Simulation summary

[DFT (PBEsol)] cubic perovskite BaSnO3: shear modulus (Hill average) = 96.31 GPa, Young's modulus (Hill average) = 238.2 GPa, Poisson's ratio (Hill average) = 0.237, longitudinal speed of sound in a polycrystal = 6.231 km/s, transverse speed of sound in a polycrystal = 3.659 km/s; vs expt.: shear modulus = 99.9 GPa (cubic, ceramic, 298 K, about 95% dense), Young's modulus = 244 GPa (cubic, ceramic, 298 K, about 95% dense), Poisson's ratio = 0.22 (cubic, ceramic), longitudinal speed of sound = 6373 m/s (ceramic, 95% dense, ultrasonic pulse-echo), transverse speed of sound = 3814 m/s (cubic, ceramic, ultrasonic pulse-echo)
[DFT (LDA)] TiSiO4 (F-43m): shear modulus (Hill average) = 25.59 GPa, Young's modulus (Hill average) = 71.75 GPa, elastic constant C11 = 144.7 GPa, elastic constant C12 = 110.8 GPa, elastic constant C44 = 33.69 GPa
[DFT (PBEsol)] lonsdaleite Si: shear modulus (Hill average) = 60.42 GPa, Young's modulus (Hill average) = 149.2 GPa, energy relative to the Cmcm structure = -83.68 meV/atom, Poisson's ratio (Hill average) = 0.235, Vickers hardness (empirical estimate) = 9.123 GPa; vs expt.: Si (Fd-3m): shear modulus = 64.1 GPa; Si (cubic, Fd-3m): Knoop hardness = 1150 kgf/mm², or 11.28 GPa (298 K); Si (phase not stated): Young's modulus = 160 GPa (polycrystal, microscale structure), Poisson's ratio = 0.22 (single crystal, listed for {111} silicon)
[MACE-MPA-0 (machine-learned potential)] tetragonal NaLaSn2O6 (P4/mmm, no. 123): shear modulus (Hill average) = 75.06 GPa, Young's modulus (Hill average) = 193.6 GPa, elastic constant C11 = 280.2 GPa, elastic constant C12 = 75.96 GPa, elastic constant C13 = 99.43 GPa, elastic constant C33 = 270.2 GPa
[DFT (PBE)] tetragonal HfZrO4 (P-4m2, no. 115), at a pressure of 20 GPa: shear modulus (Hill average) = 109.5 GPa, Young's modulus (Hill average) = 290.1 GPa, elastic constant C11 = 473.1 GPa, elastic constant C12 = 298.8 GPa, elastic constant C13 = 125.5 GPa
[MACE-MPA-0 (machine-learned potential)] orthorhombic Be3CoO4 (Amm2, no. 38) (remark: not the ground state): shear modulus (Hill average) = 62.49 GPa, Young's modulus (Hill average) = 165.7 GPa, Poisson's ratio (Hill average) = 0.326, longitudinal speed of sound in a polycrystal = 8.114 km/s, transverse speed of sound in a polycrystal = 4.128 km/s, elastic Debye temperature = 675.1 K
[DFT (PBEsol)] rock-salt GaN (Fm-3m, no. 225): shear modulus (Hill average) = 154.1 GPa, Young's modulus (Hill average) = 378.5 GPa, energy relative to the wurtzite structure = 437.1 meV/atom, Poisson's ratio (Hill average) = 0.229, longitudinal speed of sound in a polycrystal = 7.696 km/s; vs expt.: GaN (P63mc): Young's modulus = 290 GPa, Poisson's ratio = 0.255 (isotropic average of measured elastic constants), longitudinal speed of sound = 7.8 km/s (from the single-crystal elastic constants); GaN (hexagonal, P63mc): shear modulus = 121 GPa (Voigt average of measured single-crystal stiffnesses)
[PET-OMat-S (machine-learned potential)] hexagonal Cr6BSnSi (P-6, no. 174): shear modulus (Hill average) = 63.69 GPa, Young's modulus (Hill average) = 168.6 GPa, elastic constant C11 = 251.9 GPa, elastic constant C12 = 137.0 GPa, elastic constant C13 = 110.5 GPa, elastic constant C33 = 224.7 GPa